In experiments on Au5Sn (R32) at ambient pressure, the volume is 17.88 Å³/atom (diffraction). Calculations on zeta′-Au5Sn (at 5 GPa) with DFT-HSE06 yield a V/N of 18 Å3/atom.
With DFT-HSE06, we obtain for tetragonal Ti2NbSb (space group P4/mmm) a density of states within about 0.2 eV of the Fermi energy of 0.608 states/eV per atom and a Fermi velocity averaged over the Fermi surface of 3.981 10⁵ m/s.
Calculations on rhombohedral CuSnAsSe (space group R3m) with SevenNet-l3i5 (machine-learned potential) yield an E_f of -0.2 eV/atom.
Calculations on AgGaSnO4 (space group I-4) (on the lattice of AgScSnO4) with DFT-PBEsol (remark: without LO-TO splitting) yield a highest optical phonon frequency at Γ of 711 cm^-1.
Calculations on tetragonal AgCuGa2 (space group I4/mmm) with r²SCAN+D3(BJ)-ATM yield a density of states within about 0.2 eV of the Fermi energy of 0.309 states/eV per atom, a Fermi velocity averaged over the Fermi surface of 10.99 10⁵ m/s, a Drude plasma energy ħω_p averaged over directions of 9.321 eV, a Drude ħω_p (ab-plane component) of 9.621 eV, an unscreened plasma frequency along c of 8.691 eV and a product of resistivity and electron mean free path, averaged over directions of 7.377 10⁻¹⁶ Ω m².
With DFT-PBEsol, we obtain for orthorhombic NbTa3 (space group Immm) (at 8 GPa) a V/N of 17 Å3/atom.
Calculations on V2Nb2CN3 (space group Pmm2) with DFT-HSE06 yield a density of states within about 0.2 eV of the Fermi energy of 0.400 states/eV per atom.
In the lab, KN3 (I4/mcm) shows a formation enthalpy of -0.33 kcal/mol. With RPA@r²SCAN, we obtain for rhombohedral KN3 (space group R-3m) an E_f of 0.0 eV/atom.
Calculations on Zn6SeS5 (space group P31m) with DFT-r2SCAN yield an E_f of -1.0 eV/atom.
Calculations on tetragonal BaVO2H (space group P4/mmm) with SevenNet-l3i5 (machine-learned potential) yield a lowest ω_opt(Γ) (< 0 if imaginary) of -584.2 cm^-1.
Calculations on orthorhombic KNa3C4N4 (space group Fmm2) with DFT-PBEsol yield a one-third of the trace of the high-frequency dielectric tensor of 2.255 and a n∞ (orientational average) of 1.502.
With DFT-PBEsol, we obtain for trigonal CsZnBiBr6 (space group P312) a V/N of 39 Å3/atom.
With DFT-PBEsol, we obtain for tetragonal InBi2O4Br (space group P4/mmm) a V/N of 17 Å3/atom.
With SOGGA11, we obtain for tetragonal Mg3CdCu2 (space group P4/mmm) a density of states within about 0.2 eV of the Fermi energy of 0.305 states/eV per atom.
Calculations on SiSO (space group I212121) with GAM yield a largest normal-mode wavenumber at the simulation cell's Brillouin-zone center of 942.2 cm^-1.
Calculations on orthorhombic MoW3 (space group Immm) (on the lattice of TaW3) with EAM (force field) yield a lowest ω_opt(Γ) (< 0 if imaginary) of 131.1 cm^-1.
Calculations on VAu4 (space group I4/mmm) (-1.5% biaxial strain in the (001) plane) with DFT-HSE06 yield a calculated E_gap of 0.0 eV.
With DFT-HSE06, we obtain for trigonal Mg4CdZnO6 (space group P-3m1) (-1.6% uniaxial strain along [0001]) a calculated minimum direct band gap of 3.993 eV.
With DFT-PBEsol, we obtain for tetragonal YScSi (space group P4/nmm) a ρλ perpendicular to the c-axis of 20.20 10⁻¹⁶ Ω m², a (ρλ)_c of 20.22 10⁻¹⁶ Ω m², a ν_VRH of 0.234, a longitudinal wave speed cL in a polycrystal of 6.072 km/s, a polycrystalline transverse sound velocity of 3.577 km/s and a Debye characteristic temperature from elastic data of 420.6 K.
Calculations on tetragonal Rb2VF4 (space group I4/mmm) (-1% biaxial strain in the (001) plane) with DFT-HSE06 yield a net spin moment of 0.0 Bohr magnetons per atom.
Calculations on cubic SrCaAgSb (space group F-43m) with DFT-PBEsol yield a V/N of 28 Å3/atom.
Calculations on orthorhombic K2MgBrClI2 (space group Immm) with DFT (LDA) yield a lowest ω_opt(Γ) (< 0 if imaginary) of 37.99 cm^-1, a one-third of the trace of the high-frequency dielectric tensor of 3.418 and a n∞ (orientational average) of 1.849.
Calculations on hexagonal V4ZnAlN2 (space group P-6m2) with PET-OMat-S (machine-learned potential) yield a c44 of 104.8 GPa, a ν_VRH of 0.238, a longitudinal wave speed cL in a polycrystal of 7.063 km/s, a polycrystalline transverse sound velocity of 4.143 km/s and a Debye characteristic temperature from elastic data of 600.1 K.
With DFT-PBEsol, we obtain for monoclinic BaTeO3 (space group P21/m) a lowest ω_opt(Γ) (< 0 if imaginary) of 39.81 cm^-1.
With r²SCAN+rVV10, we obtain for tetragonal La5Ag (space group P4/mmm) an E_f of -0.1 eV/atom.
Calculations on orthorhombic Nb2PtAl3 (space group Cmmm) with DFT-r2SCAN yield a density of states within about 0.2 eV of the Fermi energy of 0.322 states/eV per atom.
With DFT-HSE06, we obtain for cubic Sc4FeRu3 (space group Im-3m) (remark: doubtful) a polycrystalline transverse sound velocity of 1.148 km/s and a Debye characteristic temperature from elastic data of 152.5 K.
Calculations on tetragonal Ti4NiPd (space group P4/mmm) with DFT-PBEsol yield a density of states within about 0.2 eV of the Fermi energy of 0.713 states/eV per atom, a Hill-averaged shear modulus GH of 63.57 GPa, a Young's modulus (Voigt–Reuss–Hill average) of 167.8 GPa, a c11 of 242.9 GPa, a c12 of 99.64 GPa and a c13 of 132.1 GPa.
Calculations on cubic Mg6TiO8 (space group Fm-3m) (+1.5% uniaxial strain along [001], other dimensions held) with DFT (LDA) yield a total energy per atom referenced to zero strain of 1.762 meV per atom and a uniaxial tensile stress (negative in compression) of 3.790 GPa.
With DFT-PBEsol, we obtain for tetragonal MgCdHg2Se4 (space group I-42m) (+0.8% uniaxial strain along [100]) (remark: without LO-TO splitting) a highest optical phonon frequency at Γ of 270 cm^-1.
With PET-OMat-S (machine-learned potential), we obtain for triclinic Ag4TeS7 (space group P1) an E_f of 0.0 eV/atom.
Calculations on tetragonal Zr2RuIn (space group P4/mmm) with DFT-r2SCAN yield a V/N of 20 Å3/atom.